Simulation summary

| compound | space group | theory | result | observed |
|---|---|---|---|---|
| Ba-Ca-Mg compound Ba6CaMg | I4/mmm | r2SCAN | logarithmic derivative of the magnetic moment with respect to volume 0.12; bulk modulus −V(∂P/∂V) 9.6 GPa | - |
| MnFeIrSi | F-43m | r2SCAN | ħω_p 3.42 eV; root mean square (RMS) electron velocity on the Fermi surface 3.62 ×10⁵ m/s; λ × ρ_0 16.0 ×10⁻¹⁶ Ω m² | - |
| lead manganese vanadium oxide (Pb3Mn5V2O16) | P-3m1 | r2SCAN+U | atomic volume 12.5 Å³/atom | volume = 12.65 Å³/atom (diffraction) |
| Y-Ni-Cu compound YNiCu | P-6m2 | r2SCAN | elastic stiffness constant C11 145 GPa; elastic stiffness constant C12 120 GPa; elastic stiffness constant C13 72.4 GPa; elastic stiffness constant C33 109 GPa; elastic stiffness constant C44 29.4 GPa | - |
| La-Y-Co compound La3YCo | C2/m | r2SCAN | Im ε_inter at ħω = 0.5 eV 64; Im ε_inter at ħω = 0.75 eV 46; Im ε_inter at ħω = 1 eV 37; Im ε_inter at ħω = 1.25 eV 31; Im ε_inter at ħω = 1.5 eV 26; Im ε_inter at ħω = 2 eV 23 | - |
| radium strontium oxide (RaSr5O6) | C2/m | r2SCAN | minimum Sr–O interatomic distance 2.50 Å; minimum Ra–O interatomic distance 2.74 Å | - |
| Ca3SbBr3 | Pm-3m | r2SCAN+rVV10 | E_above_hull 0.0 meV atom⁻¹; E_coh 3.92 eV per atom; ρ 3.58 g/cm3; formation energy E_f calculated with spin–orbit coupling (SOC) -1.936 eV per atom | - |
| KBaB5O9 | P21/c | r2SCAN+SOC | VB spin splitting 0.00 meV; valence-band spin-splitting constant 0.00 eV Å; CB spin splitting 0.00 meV; coefficient α of the linear-in-k spin splitting in the conduction band 0.00 eV Å | - |